First-principles data

| Crystal | Symmetry | System | measured | Method | Remark | Result |
|---|---|---|---|---|---|---|
| BaMnS2O8 | R-3, #148 | - | - | DSH | - | calculated largest energy gap near the Fermi level 8.986 eV; calculated energy gap between occupied and unoccupied states 8.986 eV; maximum local spin moment 4.579 Bohr magnetons |
| Rb2HfClBr5 | I4mm, #107 | - | - | DFT (PBEsol) | - | calculated largest energy gap near the Fermi level 3.079 eV; calculated energy gap between occupied and unoccupied states 3.079 eV |
| cubic Sc2O3 | Ia-3 | Sr substituting for Sc (site 1 of 2), 1 in 16 | undoped Sc2O3 (cubic, Ia-3): band gap = 6.0 eV | DFT (PBEsol) | - | calculated largest energy gap near the Fermi level 3.744 eV; calculated energy gap between occupied and unoccupied states 0.000 eV |
| CuGaW2O8 | C2/c, #15 | Sn-on-Ga substitution (Sn_Ga), 1 of 4 replaced | - | hybrid DFT (HSE06) | - | calculated largest energy gap near the Fermi level 1.833 eV; calculated energy gap between occupied and unoccupied states 0.000 eV |
| PbCd3Se2Te2 | Pm, #6 | - | - | DFT (PBEsol) | - | calculated largest energy gap near the Fermi level 1.122 eV; calculated energy gap between occupied and unoccupied states 1.122 eV |
| MgHgS2 | I-42d, #122 | - | - | HSE12 | - | calculated largest energy gap near the Fermi level 2.591 eV; calculated energy gap between occupied and unoccupied states 2.591 eV |
| Ta2Se9 | P-1, #2 | neutral missing Se atom (v_Se) (site 4 of 9), 44 atoms per supercell | - | HSE12 | doubtful: the cell, or its vacuum, may be too small for this result | calculated largest energy gap near the Fermi level 1.245 eV; calculated energy gap between occupied and unoccupied states 1.245 eV |
| Y2H2BrI3 | P3m1, #156 | - | - | DD-PBE0 | - | calculated largest energy gap near the Fermi level 4.066 eV; calculated energy gap between occupied and unoccupied states 4.066 eV |
| Zn8S3Se4Te | Pm, #6 | - | - | r²SCAN+D4 | - | calculated largest energy gap near the Fermi level 1.400 eV; calculated energy gap between occupied and unoccupied states 1.400 eV |
| Zn7SSe6 | Imm2, #44 | neutral missing Zn atom (v_Zn) (site 2 of 4), 28 atoms per supercell | - | hybrid DFT (HSE06) | doubtful: the moment doesn't fit the electron count, so bands are partly filled on this k-mesh | calculated largest energy gap near the Fermi level 1.778 eV; calculated energy gap between occupied and unoccupied states 0.000 eV; net μ_spin per cell 1.25 Bohr magnetons; maximum local spin moment 0.250 Bohr magnetons |
| InAl5As5Sb | Cm | neutral Al vacancy (site 4 of 5), 36-atom cell | - | DFT-LDA | - | calculated largest energy gap near the Fermi level 0.622 eV; calculated energy gap between occupied and unoccupied states 0.000 eV |
| ZrVF6 | I4/mmm, #139 | - | - | DFT (r2SCAN) | - | calculated largest energy gap near the Fermi level 1.735 eV; calculated energy gap between occupied and unoccupied states 1.735 eV |
| H6NC2OCl | P2_1/m, #11 | Si-on-N substitution (Si_N), 1 of 4 replaced | - | LMBJ | doubtful | calculated largest energy gap near the Fermi level 3.576 eV |
| Tl5Te2Br | I4/mcm, #140 | neutral Tl-on-Te antisite (Tl_Te), 32 atoms per supercell | - | hybrid DFT (HSE06) | - | calculated largest energy gap near the Fermi level 0.566 eV; calculated energy gap between occupied and unoccupied states 0.000 eV |
| defect stannite ZnGa2Se4 | I-42m, #121 | - | band gap = 2.32 eV (defective stannite, single crystal, 298 K, optical absorption) | r²SCAN+D3(BJ) | - | calculated largest energy gap near the Fermi level 1.653 eV; calculated energy gap between occupied and unoccupied states 1.653 eV |
| Ba2ZrTiN4 | P4mm, #99 | - | - | hybrid DFT (HSE06) | - | calculated largest energy gap near the Fermi level 1.847 eV; calculated energy gap between occupied and unoccupied states 1.847 eV |
| HfZr3O8 | P-4m2, #115 | Y-on-Zr substitution (Y_Zr) (site 1 of 2), Y doping level: 16.7% | - | DFT (r2SCAN) | - | calculated largest energy gap near the Fermi level 4.663 eV; calculated energy gap between occupied and unoccupied states 0.000 eV |
| Ac2O3 | P-3m1, #164 | N-on-O substitution (N_O) (6-fold site), 1 of 27 replaced | - | DFT (PBEsol) | doubtful | calculated largest energy gap near the Fermi level 2.473 eV |
| GaAl3P3As | Amm2, #38 | - | - | TM | - | calculated largest energy gap near the Fermi level 1.271 eV; calculated energy gap between occupied and unoccupied states 1.271 eV |
| KCr5Se8 | C2/m, #12 | neutral missing Cr atom (v_Cr) (site 3 of 3), 28 atoms per supercell | - | hybrid DFT (HSE06) | doubtful | calculated largest energy gap near the Fermi level 0.235 eV; calculated energy gap between occupied and unoccupied states 0.019 eV; net μ_spin per cell 24 Bohr magnetons |
| Rb2CdCl2Br2 | I4/mmm, #139 | - | - | DD-r²SCANH | - | calculated largest energy gap near the Fermi level 5.935 eV; calculated energy gap between occupied and unoccupied states 5.935 eV |
| MgO8Cl2 | P2_1/c, #14 | - | - | HSEsol | - | calculated largest energy gap near the Fermi level 8.135 eV; calculated energy gap between occupied and unoccupied states 8.135 eV |
| Zn3S2Te | Cc, #9 | - | - | DFT (r2SCAN) | - | calculated largest energy gap near the Fermi level 2.053 eV; calculated energy gap between occupied and unoccupied states 2.053 eV |
| BaAgBiTe3 | P2_1/m, #11 | Se-on-Te substitution (Se_Te) (6-fold site), Se doping level: 16.7% | - | DD-RSH-CAM | - | calculated largest energy gap near the Fermi level 1.664 eV; calculated energy gap between occupied and unoccupied states 1.664 eV |